Calculated properties

formula & symmetry & system & functional & volume per atom [Å^3/atom] & lab value \\
\hline
Hf$_{3}$Ru$_{4}$Zn & R$\bar{3}$m & +2% biaxial strain in the (0001) plane & r²SCAN+D3(BJ)-ATM & 16 & - \\
Al$_{2}$TaPO$_{8}$ & Cmmm & at 6 GPa & DFT-r2SCAN & 9 & - \\
Ta$_{4}$V$_{2}$MnFe & P4/mmm & - & DFT-PBEsol & 15 & - \\
V$_{3}$Ni & Pm$\bar{3}$n & - & SG4 & 12 & - \\
Sc$_{4}$AgZn$_{2}$In & R$\bar{3}$m & - & DFT-r2SCAN & 20 & - \\
Hf$_{2}$NbMn$_{3}$ & R$\bar{3}$m & - & MACE-MPA-0 (machine-learned potential) & 16 & - \\
Mg$_{2}$PN$_{3}$ & Cmc2$_{1}$ & -2.4% uniaxial strain along [010] & DFT-PBEsol & 11 & unstrained Mg2PN3 (Cmc21): volume 10.87 Å³/atom (diffraction) \\
VTiNbS6 & R3 & - & rev-vdW-DF2 & 18 & - \\
omega-phase Ti & - & - & GFN1-xTB (tight binding) & 18 & Ti (P63/mmc): volume 17.66 Å³/atom (diffraction) \\
Li$_{2}$HgSiSe$_{4}$ & Ama2 & - & PET-OMAD-S (machine-learned potential) & 24 & - \\
HgInGa$_{4}$Se$_{8}$ & P$\bar{4}$2m & -1% biaxial strain in the (001) plane & CHGNet 0.3.0 (machine-learned potential) & 27 & - \\
Zr$_{2}$WAg & P4/mmm & - & DFT-PBEsol & 19 & - \\
Cs$_{2}$TeCl$_{4}$Br$_{2}$ & I4/mmm & - & LAK & 34 & - \\
CrP$_{2}$ & P6$_{3}$/mmc & - & mBEEF & 14 & - \\
Zr$_{3}$Ga & Pm$\bar{3}$m & - & SevenNet-0 (machine-learned potential) & 21 & - \\
LiScNiSi & F$\bar{4}$3m & - & DFT-HSE06 & 13 & - \\
WTa2Co & R-3m & - & EAM (force field) & 16 & - \\
Sn & R-3m & - & SOGGA & 26 & Sn (I41/amd): volume 27.05 Å³/atom (diffraction) \\
C$_{4}$F$_{6}$ & R$\bar{3}$m & at 6 GPa & r²SCAN+D3(BJ) & 10 & - \\
1T-HfSe$_{2}$ & - & +4.5% uniaxial strain along [1-100] & HSE06+D3 & 26 & - \\
TiIrSi & Pnma & at 5 GPa & PET-OMAD-S (machine-learned potential) & 14 & - \\
TiNi2Al & Fm-3m & - & LAK & 13 & - \\
Ti$_{3}$Ag$_{2}$ & I4/mmm & - & DFT-HSE06 & 17 & - \\
TiV$_{3}$Mn$_{4}$ & Fmmm & - & DFT-PBEsol & 12 & - \\
Al$_{5}$As$_{3}$Se$_{3}$ & Pmm2 & - & DFT-HSE06 & 24 & - \\
Ca$_{8}$Co & Fm$\bar{3}$m & - & PET-OMat-S (machine-learned potential) & 38 & - \\
HgI & Pm$\bar{3}$m & at 0.5 GPa & rev-vdW-DF2 & 30 & HgI (I4/mmm) at ambient pressure: volume 35.39 Å³/atom (diffraction) \\
Pd$_{5}$SnTe$_{2}$ & I4/mmm & +1% biaxial strain in the (001) plane & rev-vdW-DF2 & 20 & - \\
Y2MnNi4P3 & P-4m2 & - & DFT-PBEsol & 14 & - \\
TiFe$_{2}$Cd & P4/mmm & - & MACE-MPA-0 (machine-learned potential) & 14 & - \\
SiSe$_{3}$ & P2$_{1}$/m & - & DFT (LDA) & 23 & - \\
LaAuCu2 & Amm2 & - & DFT-r2SCAN & 19 & - \\